Be2Zn5S4Se3 [R3m] / DFT (PBEsol) / calculated widest band gap in the vicinity of the Fermi level: 1.930 eV / calculated E_gap (HOMO-LUMO): 1.930 eV
KTe3O6F [R-3], Sr substituting for K, 1 in 4 / r2SCAN meta-GGA / calculated widest band gap in the vicinity of the Fermi level: 3.516 eV / calculated E_gap (HOMO-LUMO): 0.000 eV
La5GaTe8 [I-4] / HSE06 hybrid DFT / calculated widest band gap in the vicinity of the Fermi level: 1.361 eV / calculated E_gap (HOMO-LUMO): 1.361 eV
K2LiGaF6 [Fm-3m], Ge(Ga) center, substitution level 1/4 / RS-DDH / calculated widest band gap in the vicinity of the Fermi level: 5.596 eV / calculated E_gap (HOMO-LUMO): 4.464 eV / total spin magnetic moment of the cell: 1 μB / largest local magnetic moment (spin contribution): 0.332 μB
KInW2O8 [P-3m1], neutral H(i) center, 36-atom host supercell / DD-r2SCANH (remark: doubtful) / calculated widest band gap in the vicinity of the Fermi level: 4.578 eV
montroydite (HgO), Co(Hg) center, substitution level 1/16 / HSE06 hybrid DFT / calculated widest band gap in the vicinity of the Fermi level: 1.625 eV / calculated E_gap (HOMO-LUMO): 1.625 eV / total spin magnetic moment of the cell: 3 μB / largest local magnetic moment (spin contribution): 2.553 μB; vs observed: undoped HgO (Pnma): band gap = 2.2 eV (at an unstated temperature)
In4Al3Sb7 [Imm2], Cd(In) center (site 2 of 2), substitution level 1/8 / HSE06 hybrid DFT (remark: doubtful) / calculated widest band gap in the vicinity of the Fermi level: 0.810 eV
Sc2PbZrO6 [Pmn21], S substituting for O (site 1 of 4), 1 in 24 / vdW-DF-C09 / calculated widest band gap in the vicinity of the Fermi level: 2.595 eV / calculated E_gap (HOMO-LUMO): 2.595 eV
melilite-type Sr2MnSi2O7, neutral Vac(Si) center, 48-atom host supercell / DFT (PBEsol) / calculated widest band gap in the vicinity of the Fermi level: 0.554 eV / calculated E_gap (HOMO-LUMO): 0.202 eV
Tl2Se3 [P-1] / DD-RSH-CAM / calculated widest band gap in the vicinity of the Fermi level: 0.865 eV / calculated E_gap (HOMO-LUMO): 0.865 eV
Cr2Si2O7 [C2/m], neutral Vac(O) center (site 3 of 3), 33-atom host supercell / HSE06 hybrid DFT (remark: not the ground state) / calculated widest band gap in the vicinity of the Fermi level: 2.746 eV / calculated E_gap (HOMO-LUMO): 2.746 eV / total spin magnetic moment of the cell: 18 μB / largest local magnetic moment (spin contribution): 3.195 μB
In8P5As2Sb [Amm2] / HSE06 hybrid DFT / calculated widest band gap in the vicinity of the Fermi level: 0.702 eV / calculated E_gap (HOMO-LUMO): 0.702 eV
HfSn3S5Se3 [Pm], neutral Se(S) center (site 5 of 5), 36-atom host supercell / HSE06+D3(BJ) / calculated widest band gap in the vicinity of the Fermi level: 1.014 eV / calculated E_gap (HOMO-LUMO): 1.014 eV
In4Ga4S3Se5 [P3m1], neutral Vac(Se) center (site 1 of 5), 48-atom host supercell / HSE06+D3(BJ) / calculated widest band gap in the vicinity of the Fermi level: 1.322 eV / calculated E_gap (HOMO-LUMO): 1.322 eV
Zn2Cl3Br [Pmm2], Sb substituting for Zn (next to 2 Br and 2 Cl), 1 in 8 / vdW-DF-cx (remark: doubtful) / calculated widest band gap in the vicinity of the Fermi level: 1.375 eV
TiSi6C7 [Imm2], Ge substituting for C (site 4 of 4), 2.86% Ge / optB88-vdW / calculated widest band gap in the vicinity of the Fermi level: 1.096 eV / calculated E_gap (HOMO-LUMO): 1.096 eV